Simulation summary

compound	space group	case	measured	method	total magnetic moment per atom [μ_B/atom]
HfMn2Ni9	P4/mmm	+1.5% uniaxial strain along [100]	-	HSE06	1.04
Cu2AgCo9	No. 2	-1.5% biaxial strain in the (001) plane, other dimensions held	-	PBEsol	1.22
ZnPt2Fe	No. 123	+1.2% biaxial strain in the (001) plane	-	PBEsol+SOC	0.86
CrNaTe2	No. 166	on the lattice of AgCrTe2	unstrained CrNaTe2 (P-3m1): saturation moment per atom 0.65 μB (single crystal, in a saturating field, 2 K, SQUID magnetometry)	HSE06	0.75